{"compound": "MnMg2SiO6", "space_group": "R3", "system": "temperature: 300", "method": "Boltzmann equation in PET-OMat, on a structure that the potential relaxed and DFT didn't", "share of the lattice thermal conductivity that is tunnelling between modes at 300 K by the Boltzmann equation in a learned potential [%]": 2.19, "share of the heat-carrying phonons' scattering that is by four-phonon collisions at 300 K by the Boltzmann equation in a learned potential [%]": 3.7, "free path beyond which half of the heat is carried at 300 K by the Boltzmann equation in a learned potential [nm]": 38.8, "lattice thermal conductivity along a at 300 K by the Boltzmann equation in a learned potential [W/(m K)]": 17.84, "lattice thermal conductivity along b at 300 K by the Boltzmann equation in a learned potential [W/(m K)]": 17.84, "lattice thermal conductivity along c at 300 K by the Boltzmann equation in a learned potential [W/(m K)]": 12.93}
{"compound": "VYO4", "space_group": "I4_1/amd", "system": "temperature: 300", "method": "Boltzmann equation in PET-MAD, on a structure that the potential relaxed and DFT didn't", "share of the lattice thermal conductivity that is tunnelling between modes at 300 K by the Boltzmann equation in a learned potential [%]": 4.51, "share of the heat-carrying phonons' scattering that is by four-phonon collisions at 300 K by the Boltzmann equation in a learned potential [%]": 9.0, "free path beyond which half of the heat is carried at 300 K by the Boltzmann equation in a learned potential [nm]": 22.3, "lattice thermal conductivity along a at 300 K by the Boltzmann equation in a learned potential [W/(m K)]": 7.32, "lattice thermal conductivity along b at 300 K by the Boltzmann equation in a learned potential [W/(m K)]": 7.32, "lattice thermal conductivity along c at 300 K by the Boltzmann equation in a learned potential [W/(m K)]": 12.95, "lab value": "thermal conductivity 8.9 W/(m K) (in the basal plane, 295 K, quasi-one-dimensional flash method), thermal conductivity 9.5 W/(m K) (single crystal, along c, undoped, approximate literature average)"}
{"compound": "FeLiO2", "space_group": "R-3m", "system": "temperature: 300", "method": "Boltzmann equation in PET-OMat, on a structure that the potential relaxed and DFT didn't", "share of the lattice thermal conductivity that is tunnelling between modes at 300 K by the Boltzmann equation in a learned potential [%]": 6.05, "share of the heat-carrying phonons' scattering that is by four-phonon collisions at 300 K by the Boltzmann equation in a learned potential [%]": 16.1, "free path beyond which half of the heat is carried at 300 K by the Boltzmann equation in a learned potential [nm]": 10.3, "lattice thermal conductivity along a at 300 K by the Boltzmann equation in a learned potential [W/(m K)]": 8.09, "lattice thermal conductivity along b at 300 K by the Boltzmann equation in a learned potential [W/(m K)]": 8.09, "lattice thermal conductivity along c at 300 K by the Boltzmann equation in a learned potential [W/(m K)]": 3.60}
{"compound": "Re4TlRb2CsTe8Se2", "space_group": "R3", "system": "temperature: 300", "method": "Boltzmann equation in PET-MAD, on a structure that the potential relaxed and DFT didn't", "share of the lattice thermal conductivity that is tunnelling between modes at 300 K by the Boltzmann equation in a learned potential [%]": 80.00, "share of the heat-carrying phonons' scattering that is by four-phonon collisions at 300 K by the Boltzmann equation in a learned potential [%]": 13.0, "free path beyond which half of the heat is carried at 300 K by the Boltzmann equation in a learned potential [nm]": 3.9, "lattice thermal conductivity along a at 300 K by the Boltzmann equation in a learned potential [W/(m K)]": 0.14, "lattice thermal conductivity along b at 300 K by the Boltzmann equation in a learned potential [W/(m K)]": 0.14, "lattice thermal conductivity along c at 300 K by the Boltzmann equation in a learned potential [W/(m K)]": 0.13}
{"compound": "SiTeS", "space_group": "C2/m", "system": "temperature: 300", "method": "Boltzmann equation in PET-MAD, on a structure that the potential relaxed and DFT didn't", "share of the lattice thermal conductivity that is tunnelling between modes at 300 K by the Boltzmann equation in a learned potential [%]": 5.69, "share of the heat-carrying phonons' scattering that is by four-phonon collisions at 300 K by the Boltzmann equation in a learned potential [%]": 35.3, "free path beyond which half of the heat is carried at 300 K by the Boltzmann equation in a learned potential [nm]": 9.9, "lattice thermal conductivity along a at 300 K by the Boltzmann equation in a learned potential [W/(m K)]": 0.42, "lattice thermal conductivity along b at 300 K by the Boltzmann equation in a learned potential [W/(m K)]": 4.54, "lattice thermal conductivity along c at 300 K by the Boltzmann equation in a learned potential [W/(m K)]": 0.36}
{"compound": "ScLiSeS", "space_group": "P3m1", "system": "temperature: 300, grain: 20", "method": "Boltzmann equation in PET-MAD, on a structure that the potential relaxed and DFT didn't", "share of the lattice thermal conductivity that is tunnelling between modes at 300 K by the Boltzmann equation in a learned potential [%]": 0.97, "share of the heat-carrying phonons' scattering that is by four-phonon collisions at 300 K by the Boltzmann equation in a learned potential [%]": 6.3, "free path beyond which half of the heat is carried at 300 K by the Boltzmann equation in a learned potential [nm]": 46.1, "lattice thermal conductivity along a at 300 K by the Boltzmann equation in a learned potential [W/(m K)]": 11.83, "lattice thermal conductivity along b at 300 K by the Boltzmann equation in a learned potential [W/(m K)]": 11.83, "lattice thermal conductivity along c at 300 K by the Boltzmann equation in a learned potential [W/(m K)]": 6.29}
{"compound": "ordered Mg0.5Cd0.5S", "space_group": "P-4m2", "system": "temperature: 300", "method": "Boltzmann equation in PET-MAD, on a structure that the potential relaxed and DFT didn't", "share of the lattice thermal conductivity that is tunnelling between modes at 300 K by the Boltzmann equation in a learned potential [%]": 1.16, "share of the heat-carrying phonons' scattering that is by four-phonon collisions at 300 K by the Boltzmann equation in a learned potential [%]": 13.6, "free path beyond which half of the heat is carried at 300 K by the Boltzmann equation in a learned potential [nm]": 94.3, "lattice thermal conductivity along a at 300 K by the Boltzmann equation in a learned potential [W/(m K)]": 10.09, "lattice thermal conductivity along b at 300 K by the Boltzmann equation in a learned potential [W/(m K)]": 10.09, "lattice thermal conductivity along c at 300 K by the Boltzmann equation in a learned potential [W/(m K)]": 6.16}
{"compound": "ordered Ge0.5Si0.5", "space_group": "P-3m1", "system": "temperature: 300", "method": "Boltzmann equation in PET-MAD, on a structure that the potential relaxed and DFT didn't", "share of the lattice thermal conductivity that is tunnelling between modes at 300 K by the Boltzmann equation in a learned potential [%]": 0.35, "share of the heat-carrying phonons' scattering that is by four-phonon collisions at 300 K by the Boltzmann equation in a learned potential [%]": 6.6, "free path beyond which half of the heat is carried at 300 K by the Boltzmann equation in a learned potential [nm]": 116.0, "lattice thermal conductivity along a at 300 K by the Boltzmann equation in a learned potential [W/(m K)]": 47.79, "lattice thermal conductivity along b at 300 K by the Boltzmann equation in a learned potential [W/(m K)]": 47.79, "lattice thermal conductivity along c at 300 K by the Boltzmann equation in a learned potential [W/(m K)]": 20.25}
{"compound": "MgSi8C8", "space_group": "P-6m2", "system": "temperature: 300", "method": "Boltzmann equation in PET-MAD, on a structure that the potential relaxed and DFT didn't", "share of the lattice thermal conductivity that is tunnelling between modes at 300 K by the Boltzmann equation in a learned potential [%]": 0.45, "share of the heat-carrying phonons' scattering that is by four-phonon collisions at 300 K by the Boltzmann equation in a learned potential [%]": 2.6, "free path beyond which half of the heat is carried at 300 K by the Boltzmann equation in a learned potential [nm]": 71.4, "lattice thermal conductivity along a at 300 K by the Boltzmann equation in a learned potential [W/(m K)]": 117.88, "lattice thermal conductivity along b at 300 K by the Boltzmann equation in a learned potential [W/(m K)]": 117.88, "lattice thermal conductivity along c at 300 K by the Boltzmann equation in a learned potential [W/(m K)]": 30.99}
{"compound": "BeCuO2", "space_group": "P4_2/mmc", "system": "temperature: 300", "method": "Boltzmann equation in PET-MAD, on a structure that the potential relaxed and DFT didn't", "share of the lattice thermal conductivity that is tunnelling between modes at 300 K by the Boltzmann equation in a learned potential [%]": 0.81, "share of the heat-carrying phonons' scattering that is by four-phonon collisions at 300 K by the Boltzmann equation in a learned potential [%]": 5.4, "free path beyond which half of the heat is carried at 300 K by the Boltzmann equation in a learned potential [nm]": 80.2, "lattice thermal conductivity along a at 300 K by the Boltzmann equation in a learned potential [W/(m K)]": 56.01, "lattice thermal conductivity along b at 300 K by the Boltzmann equation in a learned potential [W/(m K)]": 56.01, "lattice thermal conductivity along c at 300 K by the Boltzmann equation in a learned potential [W/(m K)]": 38.07}
{"compound": "In2LiPTe2", "space_group": "I-4m2", "system": "temperature: 300", "method": "Boltzmann equation in PET-MAD, on a structure that the potential relaxed and DFT didn't", "share of the lattice thermal conductivity that is tunnelling between modes at 300 K by the Boltzmann equation in a learned potential [%]": 0.66, "share of the heat-carrying phonons' scattering that is by four-phonon collisions at 300 K by the Boltzmann equation in a learned potential [%]": 21.1, "free path beyond which half of the heat is carried at 300 K by the Boltzmann equation in a learned potential [nm]": 101.2, "lattice thermal conductivity along a at 300 K by the Boltzmann equation in a learned potential [W/(m K)]": 10.83, "lattice thermal conductivity along b at 300 K by the Boltzmann equation in a learned potential [W/(m K)]": 10.83, "lattice thermal conductivity along c at 300 K by the Boltzmann equation in a learned potential [W/(m K)]": 3.75}
{"compound": "VPbTl2O4", "space_group": "P2_1/m", "system": "temperature: 300", "method": "Boltzmann equation in PET-OMat, on a structure that the potential relaxed and DFT didn't", "share of the lattice thermal conductivity that is tunnelling between modes at 300 K by the Boltzmann equation in a learned potential [%]": 28.04, "share of the heat-carrying phonons' scattering that is by four-phonon collisions at 300 K by the Boltzmann equation in a learned potential [%]": 16.4, "free path beyond which half of the heat is carried at 300 K by the Boltzmann equation in a learned potential [nm]": 9.4, "lattice thermal conductivity along a at 300 K by the Boltzmann equation in a learned potential [W/(m K)]": 0.75, "lattice thermal conductivity along b at 300 K by the Boltzmann equation in a learned potential [W/(m K)]": 1.33, "lattice thermal conductivity along c at 300 K by the Boltzmann equation in a learned potential [W/(m K)]": 0.42}
{"compound": "Sn3Cu3Pb3Sr3SbS16", "space_group": "R3c", "system": "temperature: 300", "method": "Boltzmann equation in PET-MAD, on a structure that the potential relaxed and DFT didn't", "share of the lattice thermal conductivity that is tunnelling between modes at 300 K by the Boltzmann equation in a learned potential [%]": 57.92, "share of the heat-carrying phonons' scattering that is by four-phonon collisions at 300 K by the Boltzmann equation in a learned potential [%]": 12.4, "free path beyond which half of the heat is carried at 300 K by the Boltzmann equation in a learned potential [nm]": 25.4, "lattice thermal conductivity along a at 300 K by the Boltzmann equation in a learned potential [W/(m K)]": 0.40, "lattice thermal conductivity along b at 300 K by the Boltzmann equation in a learned potential [W/(m K)]": 0.40, "lattice thermal conductivity along c at 300 K by the Boltzmann equation in a learned potential [W/(m K)]": 0.42}
{"compound": "IrHfAs", "space_group": "F-43m", "system": "temperature: 300", "method": "Boltzmann equation in PET-MAD, on a structure that the potential relaxed and DFT didn't", "share of the lattice thermal conductivity that is tunnelling between modes at 300 K by the Boltzmann equation in a learned potential [%]": 0.55, "share of the heat-carrying phonons' scattering that is by four-phonon collisions at 300 K by the Boltzmann equation in a learned potential [%]": 3.6, "free path beyond which half of the heat is carried at 300 K by the Boltzmann equation in a learned potential [nm]": 53.8, "lattice thermal conductivity along a at 300 K by the Boltzmann equation in a learned potential [W/(m K)]": 10.96, "lattice thermal conductivity along b at 300 K by the Boltzmann equation in a learned potential [W/(m K)]": 10.96, "lattice thermal conductivity along c at 300 K by the Boltzmann equation in a learned potential [W/(m K)]": 10.96}
{"compound": "Lu2IBr5", "space_group": "Fdd2", "system": "temperature: 300", "method": "Boltzmann equation in PET-MAD, on a structure that the potential relaxed and DFT didn't", "share of the lattice thermal conductivity that is tunnelling between modes at 300 K by the Boltzmann equation in a learned potential [%]": 18.40, "share of the heat-carrying phonons' scattering that is by four-phonon collisions at 300 K by the Boltzmann equation in a learned potential [%]": 18.5, "free path beyond which half of the heat is carried at 300 K by the Boltzmann equation in a learned potential [nm]": 15.2, "lattice thermal conductivity along a at 300 K by the Boltzmann equation in a learned potential [W/(m K)]": 0.71, "lattice thermal conductivity along b at 300 K by the Boltzmann equation in a learned potential [W/(m K)]": 0.95, "lattice thermal conductivity along c at 300 K by the Boltzmann equation in a learned potential [W/(m K)]": 0.41}
{"compound": "CaAgRbTe2", "space_group": "Cmc2_1", "system": "temperature: 300", "method": "Boltzmann equation in PET-MAD, on a structure that the potential relaxed and DFT didn't", "share of the lattice thermal conductivity that is tunnelling between modes at 300 K by the Boltzmann equation in a learned potential [%]": 18.24, "share of the heat-carrying phonons' scattering that is by four-phonon collisions at 300 K by the Boltzmann equation in a learned potential [%]": 14.0, "free path beyond which half of the heat is carried at 300 K by the Boltzmann equation in a learned potential [nm]": 10.1, "lattice thermal conductivity along a at 300 K by the Boltzmann equation in a learned potential [W/(m K)]": 0.69, "lattice thermal conductivity along b at 300 K by the Boltzmann equation in a learned potential [W/(m K)]": 0.37, "lattice thermal conductivity along c at 300 K by the Boltzmann equation in a learned potential [W/(m K)]": 0.56}
{"compound": "Co3HoO6", "space_group": "Cmcm", "system": "temperature: 300", "method": "Boltzmann equation in PET-OMat, on a structure that the potential relaxed and DFT didn't", "share of the lattice thermal conductivity that is tunnelling between modes at 300 K by the Boltzmann equation in a learned potential [%]": 1.46, "share of the heat-carrying phonons' scattering that is by four-phonon collisions at 300 K by the Boltzmann equation in a learned potential [%]": 3.3, "free path beyond which half of the heat is carried at 300 K by the Boltzmann equation in a learned potential [nm]": 28.5, "lattice thermal conductivity along a at 300 K by the Boltzmann equation in a learned potential [W/(m K)]": 26.23, "lattice thermal conductivity along b at 300 K by the Boltzmann equation in a learned potential [W/(m K)]": 31.65, "lattice thermal conductivity along c at 300 K by the Boltzmann equation in a learned potential [W/(m K)]": 11.27}
{"compound": "SnGeO4", "space_group": "Cmmm", "system": "temperature: 300, grain: 20", "method": "Boltzmann equation in PET-MAD, on a structure that the potential relaxed and DFT didn't", "share of the lattice thermal conductivity that is tunnelling between modes at 300 K by the Boltzmann equation in a learned potential [%]": 0.72, "share of the heat-carrying phonons' scattering that is by four-phonon collisions at 300 K by the Boltzmann equation in a learned potential [%]": 3.6, "free path beyond which half of the heat is carried at 300 K by the Boltzmann equation in a learned potential [nm]": 65.5, "lattice thermal conductivity along a at 300 K by the Boltzmann equation in a learned potential [W/(m K)]": 35.58, "lattice thermal conductivity along b at 300 K by the Boltzmann equation in a learned potential [W/(m K)]": 23.34, "lattice thermal conductivity along c at 300 K by the Boltzmann equation in a learned potential [W/(m K)]": 37.06}
{"compound": "BeSiAs2", "space_group": "P-4m2", "system": "temperature: 300", "method": "Boltzmann equation in PET-MAD, on a structure that the potential relaxed and DFT didn't", "share of the lattice thermal conductivity that is tunnelling between modes at 300 K by the Boltzmann equation in a learned potential [%]": 0.02, "share of the heat-carrying phonons' scattering that is by four-phonon collisions at 300 K by the Boltzmann equation in a learned potential [%]": 14.7, "free path beyond which half of the heat is carried at 300 K by the Boltzmann equation in a learned potential [nm]": 388.6, "lattice thermal conductivity along a at 300 K by the Boltzmann equation in a learned potential [W/(m K)]": 176.17, "lattice thermal conductivity along b at 300 K by the Boltzmann equation in a learned potential [W/(m K)]": 176.17, "lattice thermal conductivity along c at 300 K by the Boltzmann equation in a learned potential [W/(m K)]": 125.24}
{"compound": "Li2BeGeSe4", "space_group": "I-4", "system": "temperature: 300", "method": "Boltzmann equation in PET-MAD, on a structure that the potential relaxed and DFT didn't", "share of the lattice thermal conductivity that is tunnelling between modes at 300 K by the Boltzmann equation in a learned potential [%]": 0.67, "share of the heat-carrying phonons' scattering that is by four-phonon collisions at 300 K by the Boltzmann equation in a learned potential [%]": 10.0, "free path beyond which half of the heat is carried at 300 K by the Boltzmann equation in a learned potential [nm]": 123.3, "lattice thermal conductivity along a at 300 K by the Boltzmann equation in a learned potential [W/(m K)]": 9.03, "lattice thermal conductivity along b at 300 K by the Boltzmann equation in a learned potential [W/(m K)]": 9.03, "lattice thermal conductivity along c at 300 K by the Boltzmann equation in a learned potential [W/(m K)]": 10.71}
{"compound": "ordered Mg0.5Zn0.5Se", "space_group": "P-4m2", "system": "temperature: 300", "method": "Boltzmann equation in PET-MAD, on a structure that the potential relaxed and DFT didn't", "share of the lattice thermal conductivity that is tunnelling between modes at 300 K by the Boltzmann equation in a learned potential [%]": 0.28, "share of the heat-carrying phonons' scattering that is by four-phonon collisions at 300 K by the Boltzmann equation in a learned potential [%]": 15.6, "free path beyond which half of the heat is carried at 300 K by the Boltzmann equation in a learned potential [nm]": 122.5, "lattice thermal conductivity along a at 300 K by the Boltzmann equation in a learned potential [W/(m K)]": 18.03, "lattice thermal conductivity along b at 300 K by the Boltzmann equation in a learned potential [W/(m K)]": 18.03, "lattice thermal conductivity along c at 300 K by the Boltzmann equation in a learned potential [W/(m K)]": 15.82}
{"compound": "PtSiS", "space_group": "Pca21", "system": "temperature: 300", "method": "Boltzmann equation in PET-MAD, on a structure that the potential relaxed and DFT didn't", "share of the lattice thermal conductivity that is tunnelling between modes at 300 K by the Boltzmann equation in a learned potential [%]": 0.14, "share of the heat-carrying phonons' scattering that is by four-phonon collisions at 300 K by the Boltzmann equation in a learned potential [%]": 4.1, "free path beyond which half of the heat is carried at 300 K by the Boltzmann equation in a learned potential [nm]": 180.2, "lattice thermal conductivity along a at 300 K by the Boltzmann equation in a learned potential [W/(m K)]": 40.55, "lattice thermal conductivity along b at 300 K by the Boltzmann equation in a learned potential [W/(m K)]": 27.38, "lattice thermal conductivity along c at 300 K by the Boltzmann equation in a learned potential [W/(m K)]": 41.68}
{"compound": "HgBe3Po4", "space_group": "P-43m", "system": "temperature: 300", "method": "Boltzmann equation in PET-MAD, on a structure that the potential relaxed and DFT didn't", "share of the lattice thermal conductivity that is tunnelling between modes at 300 K by the Boltzmann equation in a learned potential [%]": 2.23, "share of the heat-carrying phonons' scattering that is by four-phonon collisions at 300 K by the Boltzmann equation in a learned potential [%]": 13.9, "free path beyond which half of the heat is carried at 300 K by the Boltzmann equation in a learned potential [nm]": 39.8, "lattice thermal conductivity along a at 300 K by the Boltzmann equation in a learned potential [W/(m K)]": 4.18, "lattice thermal conductivity along b at 300 K by the Boltzmann equation in a learned potential [W/(m K)]": 4.18, "lattice thermal conductivity along c at 300 K by the Boltzmann equation in a learned potential [W/(m K)]": 4.18}
{"compound": "HfW6O14", "space_group": "P3", "system": "temperature: 300, grain: 50", "method": "Boltzmann equation in PET-MAD, on a structure that the potential relaxed and DFT didn't", "share of the lattice thermal conductivity that is tunnelling between modes at 300 K by the Boltzmann equation in a learned potential [%]": 3.81, "share of the heat-carrying phonons' scattering that is by four-phonon collisions at 300 K by the Boltzmann equation in a learned potential [%]": 2.2, "free path beyond which half of the heat is carried at 300 K by the Boltzmann equation in a learned potential [nm]": 213.9, "lattice thermal conductivity along a at 300 K by the Boltzmann equation in a learned potential [W/(m K)]": 12.60, "lattice thermal conductivity along b at 300 K by the Boltzmann equation in a learned potential [W/(m K)]": 12.60, "lattice thermal conductivity along c at 300 K by the Boltzmann equation in a learned potential [W/(m K)]": 15.53}